DFT results

3C-silicon carbide in F-43m, -1% uniaxial strain parallel to [110]
functional: PBEsol on HSE06 bands+SOC
electron mobility at 300 K (mean over directions): 2218 cm²/(V s)
electron mobility at 300 K (along the stress): 1892 cm²/(V s)
electron mobility at 300 K (across the stress, on average): 2382 cm²/(V s)
hole mobility at 300 K (mean over directions): 314.2 cm²/(V s)
hole mobility at 300 K (along the stress): 638.0 cm²/(V s)
hole mobility at 300 K (across the stress, on average): 152.2 cm²/(V s)
measured: unstrained SiC (F-43m): electron mobility 800 cm²/(V s) (295 K, Hall mobility); unstrained SiC (β (cubic), F-43m): hole mobility 50 cm²/(V s)

zinc blende ZnO, at a pressure of 6 GPa
functional: PBEsol on HSE06 bands+SOC
electron mobility at 300 K (mean over directions): 257.7 cm²/(V s)
measured: ZnO (zincite, P63mc) at ambient pressure: electron mobility 200 cm²/(V s) (lattice mobility)

trigonal ordered ZnS0.5Te0.5 in P3m1
functional: PBEsol on HSE06 bands+SOC
electron mobility at 300 K (mean over directions): 443.9 cm²/(V s)
electron mobility at 300 K (in the basal plane): 424.2 cm²/(V s)
electron mobility at 300 K (along c): 483.5 cm²/(V s)
electron mobility at 300 K (in the strained plane, on average): 424.2 cm²/(V s)
electron mobility at 300 K (normal to the strained plane): 483.5 cm²/(V s)
hole mobility at 300 K (mean over directions): 153.2 cm²/(V s)

CaGaSiH in P3m1, +3% biaxial strain in the (0001) plane
functional: PBEsol on HSE06 bands+SOC
electron mobility at 300 K (mean over directions): 183.4 cm²/(V s)
electron mobility at 300 K (in the strained plane, on average): 243.1 cm²/(V s)
electron mobility at 300 K (normal to the strained plane): 64.11 cm²/(V s)
hole mobility at 300 K (mean over directions): 442.4 cm²/(V s)
hole mobility at 300 K (in the strained plane, on average): 486.1 cm²/(V s)
hole mobility at 300 K (normal to the strained plane): 354.9 cm²/(V s)

gallium antimonide-I, +1.5% uniaxial strain parallel to [111]
functional: PBEsol on HSE06 bands+SOC
electron mobility at 300 K (mean over directions): 39050 cm²/(V s)
electron mobility at 300 K (along the stress): 37900 cm²/(V s)
electron mobility at 300 K (across the stress, on average): 39630 cm²/(V s)
hole mobility at 300 K (mean over directions): 2069 cm²/(V s)
hole mobility at 300 K (along the stress): 641.9 cm²/(V s)
hole mobility at 300 K (across the stress, on average): 2783 cm²/(V s)
measured: unstrained GaSb (sphalerite, F-43m): electron mobility 4000 cm²/(V s) (298 K), hole mobility 1400 cm²/(V s) (298 K)

rhombohedral BeZnSeTe in R3m, +1% uniaxial strain parallel to [0001]
functional: PBEsol on HSE06 bands+SOC
electron mobility at 300 K (mean over directions): 822.0 cm²/(V s)
electron mobility at 300 K (along the stress): 839.0 cm²/(V s)
electron mobility at 300 K (across the stress, on average): 813.6 cm²/(V s)
hole mobility at 300 K (mean over directions): 242.6 cm²/(V s)
hole mobility at 300 K (along the stress): 90.06 cm²/(V s)
hole mobility at 300 K (across the stress, on average): 318.8 cm²/(V s)

tetragonal B2NP in I-42d, biaxially strained by +1% in the (110) plane
functional: PBEsol on HSE06 bands+SOC
electron mobility at 300 K (mean over directions): 618.1 cm²/(V s)
electron mobility at 300 K (in the strained plane, on average): 582.0 cm²/(V s)
electron mobility at 300 K (normal to the strained plane): 690.4 cm²/(V s)
hole mobility at 300 K (in the strained plane, on average): 103.0 cm²/(V s)
hole mobility at 300 K (normal to the strained plane): 166.8 cm²/(V s)

zinc blende cadmium telluride in F-43m, biaxially strained by +1.5% in the (001) plane
functional: PBEsol on HSE06 bands+SOC
electron mobility at 300 K (mean over directions): 1281 cm²/(V s)
electron mobility at 300 K (in the strained plane, on average): 1275 cm²/(V s)
electron mobility at 300 K (normal to the strained plane): 1294 cm²/(V s)
hole mobility at 300 K (mean over directions): 122.5 cm²/(V s)
hole mobility at 300 K (in the strained plane, on average): 105.3 cm²/(V s)
hole mobility at 300 K (normal to the strained plane): 156.8 cm²/(V s)
measured: CdTe (F-43m): electron mobility 1050 cm²/(V s) (300 K, undoped); unstrained CdTe (zinc blende, F-43m): hole mobility 100 cm²/(V s) (approximate)

tetragonal B3N2P in I-4m2, biaxially strained by -2% in the (100) plane
functional: PBEsol on HSE06 bands+SOC
electron mobility at 300 K (mean over directions): 690.2 cm²/(V s)
electron mobility at 300 K (in the strained plane, on average): 570.5 cm²/(V s)
electron mobility at 300 K (normal to the strained plane): 929.7 cm²/(V s)
hole mobility at 300 K (in the strained plane, on average): 405.5 cm²/(V s)

half-Heusler HfPtGe, biaxially strained by +2% in the (110) plane
functional: PBEsol on HSE06 bands+SOC
electron mobility at 300 K (mean over directions): 59.53 cm²/(V s)
electron mobility at 300 K (in the strained plane, on average): 63.60 cm²/(V s)
electron mobility at 300 K (normal to the strained plane): 51.39 cm²/(V s)
hole mobility at 300 K (mean over directions): 389.4 cm²/(V s)
hole mobility at 300 K (in the strained plane, on average): 248.1 cm²/(V s)
hole mobility at 300 K (normal to the strained plane): 672.0 cm²/(V s)

GeSiC2 in P-4m2, +2% biaxial strain in the (100) plane
functional: PBEsol on HSE06 bands+SOC
remark: doubtful
electron mobility at 300 K (mean over directions): 1121 cm²/(V s)
electron mobility at 300 K (in the strained plane, on average): 1242 cm²/(V s)
electron mobility at 300 K (normal to the strained plane): 878.6 cm²/(V s)
hole mobility at 300 K (mean over directions): 463.0 cm²/(V s)
hole mobility at 300 K (in the strained plane, on average): 212.1 cm²/(V s)
hole mobility at 300 K (normal to the strained plane): 964.9 cm²/(V s)

zinc blende Si0.5Ge0.5 in F-43m, biaxially strained by +0.5% in the (001) plane
functional: PBEsol on HSE06 bands+SOC
electron mobility at 300 K (mean over directions): 1358 cm²/(V s)
electron mobility at 300 K (in the strained plane, on average): 1875 cm²/(V s)
electron mobility at 300 K (normal to the strained plane): 324.7 cm²/(V s)
hole mobility at 300 K (mean over directions): 2110 cm²/(V s)
hole mobility at 300 K (in the strained plane, on average): 1962 cm²/(V s)
hole mobility at 300 K (normal to the strained plane): 2407 cm²/(V s)

tetragonal GaB2N2P in I-4m2, biaxially strained by +3.6% in the (001) plane
functional: PBEsol on HSE06 bands+SOC
electron mobility at 300 K (mean over directions): 81.07 cm²/(V s)
electron mobility at 300 K (in the strained plane, on average): 107.8 cm²/(V s)
electron mobility at 300 K (normal to the strained plane): 27.58 cm²/(V s)
hole mobility at 300 K (mean over directions): 63.08 cm²/(V s)
hole mobility at 300 K (in the strained plane, on average): 72.41 cm²/(V s)
hole mobility at 300 K (normal to the strained plane): 44.43 cm²/(V s)

PtS in P42/mmc
functional: PBEsol on HSE06 bands+SOC
electron mobility at 300 K (mean over directions): 387.3 cm²/(V s)
electron mobility at 300 K (in the basal plane): 262.4 cm²/(V s)
electron mobility at 300 K (along c): 637.1 cm²/(V s)

cubic boron arsenide
functional: PBEsol on HSE06 bands+SOC
electron mobility at 300 K (mean over directions): 1352 cm²/(V s)
electron mobility at 300 K (in the strained plane, on average): 1352 cm²/(V s)
electron mobility at 300 K (normal to the strained plane): 1352 cm²/(V s)
hole mobility at 300 K (mean over directions): 2155 cm²/(V s)
hole mobility at 300 K (in the strained plane, on average): 2155 cm²/(V s)
hole mobility at 300 K (normal to the strained plane): 2155 cm²/(V s)

cubic cesium auride (CsAu) in Pm-3m, biaxially strained by -2.4% in the (110) plane
functional: PBEsol on HSE06 bands+SOC
electron mobility at 300 K (mean over directions): 204.3 cm²/(V s)
electron mobility at 300 K (in the strained plane, on average): 207.5 cm²/(V s)
electron mobility at 300 K (normal to the strained plane): 198.1 cm²/(V s)
hole mobility at 300 K (mean over directions): 541.5 cm²/(V s)
hole mobility at 300 K (in the strained plane, on average): 562.4 cm²/(V s)
hole mobility at 300 K (normal to the strained plane): 499.7 cm²/(V s)

zinc-blende AlAs in F-43m, at 6 GPa
functional: PBEsol on HSE06 bands+SOC
electron mobility at 300 K (mean over directions): 568.6 cm²/(V s)
hole mobility at 300 K (mean over directions): 203.0 cm²/(V s)
measured: AlAs (F-43m) at ambient pressure: hole mobility 105 cm²/(V s) (300 K, Hall mobility, relatively pure samples); AlAs (zincblende, F-43m) at ambient pressure: electron mobility 294 cm²/(V s) (300 K, drift mobility)

rock-salt MgS in Fm-3m, +1% uniaxial strain along [001]
functional: PBEsol on HSE06 bands+SOC
electron mobility at 300 K (mean over directions): 136.8 cm²/(V s)
electron mobility at 300 K (along the stress): 146.2 cm²/(V s)
electron mobility at 300 K (across the stress, on average): 132.1 cm²/(V s)

zinc blende gallium phosphide in F-43m, biaxially strained by -3% in the (111) plane
functional: PBEsol on HSE06 bands+SOC
electron mobility at 300 K (mean over directions): 211.4 cm²/(V s)
electron mobility at 300 K (in the strained plane, on average): 149.8 cm²/(V s)
electron mobility at 300 K (normal to the strained plane): 334.7 cm²/(V s)
hole mobility at 300 K (mean over directions): 394.0 cm²/(V s)
hole mobility at 300 K (in the strained plane, on average): 512.4 cm²/(V s)
hole mobility at 300 K (normal to the strained plane): 157.3 cm²/(V s)
measured: unstrained GaP (F-43m): electron mobility 150 cm²/(V s) (298 K), hole mobility 150 cm²/(V s) (300 K, handbook's upper value for pure samples)

zinc blende cadmium selenide in F-43m, biaxially strained by +1.6% in the (001) plane
functional: PBEsol on HSE06 bands+SOC
electron mobility at 300 K (mean over directions): 750.5 cm²/(V s)
electron mobility at 300 K (in the strained plane, on average): 750.8 cm²/(V s)
electron mobility at 300 K (normal to the strained plane): 749.9 cm²/(V s)
hole mobility at 300 K (mean over directions): 61.65 cm²/(V s)
hole mobility at 300 K (in the strained plane, on average): 51.39 cm²/(V s)
hole mobility at 300 K (normal to the strained plane): 82.17 cm²/(V s)
measured: unstrained CdSe (zincblende, F-43m): hole mobility 10 cm²/(V s) (intrinsic); unstrained CdSe (β, F-43m): electron mobility 500 cm²/(V s) (single crystal, 300 K, largest measured, nearly pure)

rhombohedral ordered Sc0.5Al0.5N in R-3m
functional: PBEsol on HSE06 bands+SOC
remark: doubtful
electron mobility at 300 K (mean over directions): 524.3 cm²/(V s)
electron mobility at 300 K (in the basal plane): 510.3 cm²/(V s)
electron mobility at 300 K (along c): 552.4 cm²/(V s)
hole mobility at 300 K (mean over directions): 324.0 cm²/(V s)
hole mobility at 300 K (in the basal plane): 178.6 cm²/(V s)
hole mobility at 300 K (along c): 614.9 cm²/(V s)

trigonal B3As2Bi in P3m1
functional: PBEsol on HSE06 bands+SOC
electron mobility at 300 K (mean over directions): 564.7 cm²/(V s)
electron mobility at 300 K (in the basal plane): 581.3 cm²/(V s)
electron mobility at 300 K (along c): 531.7 cm²/(V s)
hole mobility at 300 K (mean over directions): 1771 cm²/(V s)
hole mobility at 300 K (in the basal plane): 2352 cm²/(V s)
hole mobility at 300 K (along c): 609.5 cm²/(V s)

zinc blende indium phosphide in F-43m, +3% uniaxial strain parallel to [001]
functional: PBEsol on HSE06 bands+SOC
electron mobility at 300 K (mean over directions): 3852 cm²/(V s)
electron mobility at 300 K (along the stress): 3749 cm²/(V s)
electron mobility at 300 K (across the stress, on average): 3904 cm²/(V s)
hole mobility at 300 K (mean over directions): 241.4 cm²/(V s)
hole mobility at 300 K (along the stress): 207.6 cm²/(V s)
hole mobility at 300 K (across the stress, on average): 258.4 cm²/(V s)
measured: unstrained InP (F-43m): electron mobility 4600 cm²/(V s) (295 K); unstrained InP (zincblende, F-43m): hole mobility 0.015 m²/(V s) (298 K)

trigonal SrGaGeH in P3m1, biaxially strained by +3% in the (0001) plane
functional: PBEsol on HSE06 bands+SOC
electron mobility at 300 K (mean over directions): 5921 cm²/(V s)
electron mobility at 300 K (in the strained plane, on average): 7591 cm²/(V s)
electron mobility at 300 K (normal to the strained plane): 2581 cm²/(V s)
hole mobility at 300 K (mean over directions): 468.3 cm²/(V s)
hole mobility at 300 K (in the strained plane, on average): 492.2 cm²/(V s)
hole mobility at 300 K (normal to the strained plane): 420.5 cm²/(V s)